Computed values

According to GGA-PBE, tetragonal lanthanum copper oxysulfide(100) [P4/nmm] (6.0 Å film) has a mean NN distance of 2.271 angstrom, a separation of the film's two opposite outermost atomic planes of 4.387 angstrom and a minimum atomic pair distance r_min of 2.226 angstrom.

At the PET-MAD-S 1.6 (machine-learned potential) level, a neutral F interstitial in trigonal Te [P3121] (27-atom cell, from the pure elements) shows an E_f of -1.72 eV.

At the GGA-PBEsol level, orthorhombic CuAgCr2Ti2S8 [Imm2] shows a maximum local spin moment of 2.702 Bohr magnetons and an E_mix (ref. CuCrTiS4 and AgCrTiS4, both Imma) of 4.728 meV per atom.

At the PET-MAD-S 1.6 (machine-learned potential) level, θ-tantalum(III) nitride(11-20) (8.8 Å film) shows a surface energy per unit area of 3.33 J/m².

According to GGA-PBEsol, the (010) surface of HfTiSi2 [P21/m] (5.5 Å film) has a mean NN distance of 2.478 angstrom, a separation of the film's two opposite outermost atomic planes of 3.924 angstrom and a minimum atomic pair distance r_min of 2.376 angstrom.

According to GGA-PBE, N substituting for O (site 4 of 4) in TaNbV2O10 [P4] (1 in 20) (remark: doubtful: it includes the strain energy of another functional's geometry) has an energy of substitution of 5.08 eV.

According to GGA-PBE, P substituting for S in rock-salt CdS [Fm-3m] (1 in 16) (remark: doubtful: it includes the strain energy of another functional's geometry) has an energy of substitution of 2.06 eV.

According to GGA-PBE, a (110)-oriented film of lithium zinc phosphide (about 14 Å thick, with Ag for the outermost Li) has a mean NN distance of 2.468 angstrom, a thickness t measured between outermost atomic centres of 12.73 angstrom and a distance from a substituent to the closest unsubstituted atom of the slab of 2.604 angstrom.

At the r2SCAN meta-GGA level, an ultrathin sheet of Ta2MoO8 shows a conduction-band effective mass of 1.19 mₑ.

According to WC, Ti substituting for Ga (next to 4 Sb) in In2Ga2AsSb3 [P1] (1 in 8) (remark: doubtful: the moment doesn't fit the electron count, so bands are partly filled on this k-mesh) has a total spin moment per cell of 0.750 Bohr magnetons and a maximum local spin moment of 0.816 Bohr magnetons.

According to GGA-PBEsol, a neutral N vacancy in zinc blende scandium(III) nitride (32-atom cell) has a total spin moment per cell of 0.998 Bohr magnetons and a maximum local spin moment of 0.023 Bohr magnetons.

According to GGA-PBE, elemental silicon-I has a longitudinal wave velocity of the polycrystalline aggregate of 8.645 km/s, a polycrystalline transverse sound velocity of 5.221 km/s and a Debye temperature from elastic wave velocities of 625.4 K. Experiment gives Si (Fd-3m) a longitudinal speed of sound of 8.43 km/s (approximate, anisotropic), a transverse speed of sound of 5.84 km/s (approximate) and a Debye temperature of 630 K (approximate value).

At the r2SCAN+D4 level, a neutral Ca vacancy in orthorhombic calcium diantimonide [Cmcm] (30-atom cell) shows a density of states within about 0.4 eV of the Fermi energy of 0.332 states/eV per atom.

At the GGA-PBE level, the (110) surface of zinc-blende InP [F-43m] (10.5 Å film) shows a CBM depth below vacuum of 4.13 eV. In experiments on the (110) surface of InP (F-43m), the electron affinity is 4.4 eV ((110) face, derived from the photoelectric threshold).

According to rev-vdW-DF2, trigonal GeBi2Sb2Te7 [P3m1] has a unit-cell edge length a of 4.349 angstrom and a lattice constant c of 23.67 angstrom.

At the GGA-PBE level, a Se atom occupying an As lattice site in rhombohedral ordered In0.5Al0.5As0.5Sb0.5 [R3m] (14.3% Se) shows a density of states within about 0.4 eV of the Fermi energy of 0.434 states/eV per atom.

At the GGA-PBE level, hexagonal CaCuP(11-20) [P63/mmc] (8.1 Å film) shows a CBM depth below vacuum of 2.93 eV.

At the PBE+D4 level, orthorhombic ordered Ga0.8Al0.2P(100) [Imm2] (7.8 Å film) (remark: doubtful: it includes the strain energy of another functional's geometry) shows a surface energy per unit area of 1.08 J/m².

At the GGA-PBE level, tetragonal Hf2Ni2Al [P4/mbm] shows a calculated energy gap of 0.00 eV.

According to PBE+D3(BJ), an ultrathin sheet of 1T-stannic sulfide (3 layers) has an ionization potential (IP) of 6.67 eV. When SnS2 (P-3m1) is measured, the ionisation energy is 6.44 eV (single crystal, 300 K, slight surface contamination, possible band bending, XPS).

According to GGA-PBE, a (0001)-oriented film of metallic silver (about 7 Å thick, with Cu for the outermost Ag) has a mean NN distance of 2.693 angstrom, a thickness t measured between outermost atomic centres of 4.208 angstrom and a distance from a substituent to the closest unsubstituted atom of the slab of 2.693 angstrom.

According to MACE-MPA-0 (machine-learned potential), cubic MnFe(110) [Pm-3m] (5.9 Å film) has a surface energy per unit area of 2.46 J/m².

At the DFT-LDA level, Rb4WSeO6 [P3] shows an E_form of -1.85 eV atom⁻¹.

At the GGA-PBEsol level, an I atom occupying a Te lattice site in monoclinic Cd3TeS2 [Cm] (1 in 6) shows an energy of substitution of 0.47 eV.

According to DFT-LDA, orthorhombic Mg2CuZnO4 [Pmmm] has a volume per atom of 9.2 Å3/atom.

At the GGA-PBE level, a neutral Hf vacancy in HfTiO4 [P21/m] (24-atom cell) shows a calculated widest gap in the density of states around E_F of 2.249 eV and a calculated HOMO-LUMO gap of 0.000 eV. Experimentally, HfTiO4 (orthorhombic, Pbcn) has an optical gap of 3.42 eV (nanostructure, nanocrystalline sputtered film, allowed indirect transition, optical transmission).

At the GGA-PBE level, I substituting for Se (site 3 of 3) in a sheet of W2MoS3Se3 (11.1% I) shows a total spin moment per cell of 1 Bohr magnetons and a maximum local spin moment of 0.591 Bohr magnetons.

According to r2SCAN+D3(BJ), a Bi atom occupying a Nb lattice site (next to 2 S and 4 Se) in monoclinic NbSSe [Pm] (8.33% Bi) has a density of states within about 0.4 eV of the Fermi energy of 0.473 states/eV per atom.

At the optB88-vdW level, B2 PdAl(110) [Pm-3m] (10.8 Å film) (remark: doubtful: it includes the strain energy of another functional's geometry) shows a surface energy per unit area of 1.31 J/m².

According to PET-MAD-S 1.6 (machine-learned potential), triclinic HfSn3S5Se2Te [P1] has an incompressibility of 41 GPa.

At the GGA-PBEsol level, the (110) surface of Cs [Fm-3m] (8.1 Å film) shows a surface energy per unit area of 0.08 J/m².

According to r2SCAN+rVV10, an ultrathin sheet of monoclinic ordered BiSbSe0.5Te2.5 [C2/m] (3 layers) has a CBM depth below vacuum of 4.57 eV.